DFT results

cubic spinel ZnGa2O4; revPBE+D3; shear modulus of a randomly oriented polycrystal 77.3 GPa; effective isotropic Young modulus Y 202 GPa; Poisson's ratio (polycrystalline average) 0.307; c11 238 GPa; c12 143 GPa; c13 143 GPa [lab value: Young's modulus = 227 GPa (polycrystal)]
ErPdSb in F-43m; r²SCAN0; shear modulus of a randomly oriented polycrystal 54.5 GPa; effective isotropic Young modulus Y 139 GPa; Poisson's ratio (polycrystalline average) 0.278; c11 168 GPa; c12 73.3 GPa; c13 73.3 GPa [lab value: Young's modulus = 123 GPa (half-Heusler, polycrystal, spark plasma sintered, PEM)]
crocoite (PbCrO4); r²SCAN+D3 (remark: D3 may have made this false); shear modulus of a randomly oriented polycrystal 22.9 GPa; effective isotropic Young modulus Y 60.1 GPa; Poisson's ratio (polycrystalline average) 0.310; c11 117 GPa; c12 23.4 GPa; c13 33.7 GPa
YAG (Y3Al5O12); r²SCAN0; shear modulus of a randomly oriented polycrystal 120 GPa; effective isotropic Young modulus Y 299 GPa; Poisson's ratio (polycrystalline average) 0.247; c11 355 GPa; c12 118 GPa; c13 118 GPa [lab value: shear modulus = 114 GPa (garnet), Young's modulus = 282 GPa (garnet, single crystal), Poisson's ratio = 0.25 (garnet, single crystal, laser rod material), C11 = 333 GPa (cubic), C12 = 106.4 GPa (cubic, single crystal, 298 K)]